DFT results

Task: estimate the HSEsol result for Li3SbO4 in Pmn21 (in the Li3AsO4 lattice).
Answer: calculated smallest direct gap 4.515 eV

Q: What does r²SCAN+D3(BJ) give for GaSe in C2/m?
A: The hole mass (harmonic mean over directions) is 0.321 m_e.
Measurements on GaSe (phase not stated) find a hole mass of 0.5 m_e (density-of-states, approximate value, p-type, Hall constant).

Task: estimate the PBEsol result for ordered Hf0.25Zr0.75O2 in P-4m2 (+3.6% [001] uniaxial strain).
Answer: hole mass (harmonic mean over directions) 1.311 m_e

Q: What does PBEsol give for Ca2Hg2CTe in P-6?
A: The density of states within about 0.4 eV of the Fermi level is 0.329 states/eV per atom.

Task: estimate the PBEsol result for Cu4Pd3Pt2Fe3 in P2/m (remark: not the ground state).
Answer: mean distance from the Cu site to its 12 nearest neighbours 2.639 Å

Q: What does r²SCAN give for Sr in Fm-3m (remark: doubtful: differences from other cells or methods may come from unequal k-meshes, smearings or other settings)?
A: The shear modulus (Hill average) is 5.61 GPa, the Young's modulus (Hill average) is 14.58 GPa, the elastic constant C11 is 14.87 GPa, the elastic constant C12 is 10.67 GPa and the elastic constant C44 is 10.58 GPa.
In the lab, it shows a shear modulus of 6.03 GPa, a Young's modulus of 15.7 GPa, a C11 of 14.7 GPa (single crystal, 298 K), a C12 of 9.9 GPa (single crystal, 298 K) and a C44 of 9.9 GPa (from measured phonon spectra).

Task: estimate the LDA result for SnSi2 in P3m1 (in the GeSi2 lattice).
Answer: density of states within about 0.4 eV of the Fermi level 0.110 states/eV per atom

Task: estimate the PBE result for In2Cu3Ni3 in R-3m.
Answer: volume 13.7 Å³/atom